First-principles data

compound	symmetry	case	functional	remark	result	measured
CsPbBr3	I4/mcm	-	PET-OMat-S (machine-learned potential)	-	volume 42 Å³ per atom	CsPbBr3 (Pnma): volume = 39.83 Å³/atom (diffraction)
orthorhombic TiVGe4	#22	-	SevenNet-l3i5 (machine-learned potential)	without LO-TO splitting	highest zone-center phonon frequency 329 cm⁻¹	-
monoclinic TiO2	#5	Cl at the O position (site 3 of 5), 1/16 substitution	GGA-PBEsol	-	substitution energy 3.0 eV	-
Nb	Im-3m	(111) surface, 3.8 Å film	GGA-PBEsol	-	surface energy 2.7 J/m²	Nb (Im-3m): mean surface energy = 2.1 J/m² (high temperature, printed temperature unit doubtful)
rhombohedral ScInGa2O6	#146	-	WC	-	volume 11 Å³ per atom	-
rhombohedral BiSbSTe2	#160	sheet, 1L nanosheet	PBE0@PBE	doubtful	ionization potential 5.6 eV	-
trigonal Al5GaP6	#157	-	DFT-LDA	doubtful: it includes the strain energy of another functional's geometry	energy of mixing from GaP and AlP in the P63mc structure 1.509 meV/atom	-
hexagonal ScMnSi	#189	-	GGA-PBEsol	-	lattice constant a 6.460 Å; lattice constant c 3.761 Å	a = 6.551, c = 3.861 Å (Fe2P type, X-ray diffraction)
hexagonal FeSe	P63/mmc	-	GGA-PBE	-	net magnetic moment 1.2 μB per atom	-
hexagonal Ti4HgPbC2 (11-20) surface	#187	7.8 Å slab	GGA-PBEsol	-	density of states within about 0.2 eV of the Fermi level 0.777 states/eV per atom	-
Cs2PbGeI2Br4	I4/mmm	-	PBE+D3(BJ)	doubtful: it includes the strain energy of another functional's geometry	energy of mixing from Cs2PbGeI6 and Cs2PbGeBr6 in the Fm-3m structure 6.332 meV/atom	-
cubic LiAlC	#216	-	GGA-PBEsol	doubtful	volume 10 Å³ per atom	-
Sc2Se2Te	-	neutral Se-site vacancy (6-fold site) in a sheet, 35 atoms per supercell	GGA-PBE	-	computed widest gap near the Fermi level 0.414 eV; computed gap between filled and empty levels 0.414 eV	-
tetragonal K2RbCl3 (110) surface	#139	6.3 Å slab	HSE06@PBE	-	computed band gap 6.1 eV	-
trigonal Te	P3121	I substituting for Te, 1 in 27	PBE+D3(BJ)	doubtful	substitution energy -0.1 eV	-
α-Ca (110) surface	-	5.9 Å slab	r²SCAN	-	work function 2.8 eV	Ca (Fm-3m): work function = 2.87 eV
tetragonal MnGaGe (100) surface	#129	9.9 Å slab	GGA-PBE	-	mean distance to the nearest neighbour 2.497 Å; distance between the film's outermost nuclei 8.319 Å; shortest distance between two atoms 2.451 Å	-
HfSSe	P-6m2	As substituting for Se, 1 in 8	PW91	doubtful	density of states within about 0.4 eV of the Fermi level 0.291 states/eV per atom	-
tetragonal CaGa2Si2	#139	-	GGA-PBE	-	density 3.902 g/cm³; mean distance to the nearest neighbour 2.686 Å; lattice constant a 4.563 Å; lattice constant c 9.636 Å; mean distance from Ga to its 5 nearest neighbours 2.547 Å; mean distance from Si to its 5 nearest neighbours 2.693 Å	-
delta-GaSe	#186	sheet, 3-layer-thick film	DFT-LDA	-	electron affinity 4.5 eV	GaSe (phase not stated): electron affinity = 3.35 eV
monoclinic Cs3P2BrCl8	#12	-	SevenNet-0 (machine-learned potential)	-	formation energy -1.3 eV per atom	-
cubic MgCuIn4S8	#216	-	PET-MAD-S 1.6 (machine-learned potential)	-	volume 22 Å³ per atom	-
wurtzite AlN	P63mc	(11-20) surface, 7.8 Å film	HSE06@PBE	-	computed band gap 4.0 eV	bulk AlN (P63mc): band gap = 6.1 eV
Ta2AsP	P-6m2	(11-20) surface, 5.0 Å film	r²SCAN	-	computed band gap 0.0 eV	-